- Co2V2Se3S3 [P-1], 2 + 2 superlattice: MACE-MPA-0 (machine-learned potential) bulk modulus K 67 GPa
- Hf₂Zr₂MnFe₃ [P4mm, tetragonal], 2:2 superlattice: HISS (remark: doubtful: the cell isn't fully relaxed) average DOS within approximately ±0.4 eV of the Fermi level 0.249 states/eV per atom, spin polarization near EF -11.15 %, maximum site-projected spin moment 2.468 μ_B
- Ti₄GeBCP [P3m1, trigonal], 1:1 superlattice: DFT (PBEsol) average DOS within approximately ±0.4 eV of the Fermi level 0.489 states/eV per atom
- Au2MnRhS4 [P2], 1 + 1 superlattice: DFT (PBEsol) formation energy -0.37 eV per atom
- cubic antiperovskite Ca₃GeO [Pm3̄m, cubic]: AM05 mean atomic volume 20.6 A^3/atom [expt.: volume 21.14 Å³/atom (diffraction)]
- LaScAg₂Cd₂P₄ [P3m1, trigonal], 1:1 superlattice: HSE06 hybrid DFT me* 0.46 m₀
- YAuO₂ [P6₃/mmc, hexagonal]: MACE-MPA-0 (machine-learned potential) mean atomic volume 17.1 A^3/atom
- Sr₂H₂O₂ClBr [P3m1, trigonal]: r2SCAN meta-GGA hole effective mass mh* harmonically averaged over directions 1.455 m₀, median energy of optical excitations 10.11 eV
- galena (lead sulfide): DFT (PBEsol) crystallographic density Dx 7.727 g/cc, mean distance to the closest neighbouring atom 2.951 angstrom, unit-cell parameter a 5.903 angstrom, average distance d_avg from S to the 6 nearest atoms 2.951 angstrom [expt.: density 7500 kg/m³ (cubic, 299 K), a = 5.946 Å (synchrotron X-ray powder diffraction)]
- purple plague (AuAl₂): SevenNet-0 (machine-learned potential) mean atomic volume 18.6 A^3/atom [expt.: volume 18.00 Å³/atom (diffraction)]
- NbVSe₄ [R3m, rhombohedral], 1:1 superlattice: PBEsol+DMFT highest long-lived on-site d-electron moment in the paramagnetic (PM) phase 0.681 μ_B, largest instantaneous d-shell magnetic moment 1.913 μ_B, mass enhancement m*/m 1.524
- ScAgCuGa [F4̄3m, cubic]: HSE06 hybrid DFT bulk modulus K 101 GPa